Calculated properties

With HSE06, we obtain for Cu₂MgGeSe₄ (space group I4̄) a calculated E_gap of 1.30 eV. With HSE06, we obtain for bobierrite (Mg₃(PO₄)₂·8H₂O) a calculated E_gap of 6.98 eV. With HSE06, we obtain for Pa2ZnSi2 (space group P4/mbm) a calculated E_gap of 0.00 eV. Calculations on wurtzite-derived Mg₂SbN₃ (space group Cmc2₁) with HSE06 yield a calculated E_gap of 2.73 eV. Calculations on the silver vanadium oxide Ag₃VO₄ (space group P2₁/c) with HSEsol yield a calculated E_gap of 2.55 eV. With r²SCAN+U+rVV10, we obtain for CoSn₂O₂F₃ (space group Pc) a calculated E_gap of 2.32 eV. With r2SCAN, we obtain for the strontium nickel nitride SrNi₂N₂ (space group I4₁/amd) a calculated E_gap of 0.15 eV. Calculations on the cadmium manganese sulfide CdMn₃S₄ (space group P4̄3m) with HSE06 yield a calculated E_gap of 3.18 eV. Calculations on the manganese molybdenum oxide Mn₂MoO₆ (space group P1̄) with r²SCAN+U yield a calculated E_gap of 1.40 eV. Calculations on the nickel molybdenum oxide Ni₂Mo₃O₈ (space group P6₃mc) with HSE06 yield a calculated E_gap of 2.75 eV. Experimentally, Ni2Mo3O8 (P63mc) has a band gap of 1.7 eV (polar hexagonal A2Mo3O8 (kamiokite type), single crystal, optical transmittance). Calculations on the lithium copper aluminum telluride LiCu₅Al₆Te₁₂ (space group C2) with HSE06 yield a calculated E_gap of 2.32 eV. With r²SCAN+rVV10, we obtain for the bismuth scandium selenide Bi₂Sc₄Se₉ (space group C2/m) a calculated E_gap of 1.18 eV. Calculations on HgAs₂S₄ (space group C2) with HSE06 yield a calculated E_gap of 2.58 eV. Calculations on cubic double perovskite Ba₂ZnWO₆ with r²SCANh yield a calculated E_gap of 4.31 eV. Calculations on BeSiO₃ (space group R3̄) with r2SCAN yield a calculated E_gap of 7.15 eV. With HSE06, we obtain for Rb₄Ge₃Si (space group P4̄3n) a calculated E_gap of 1.63 eV.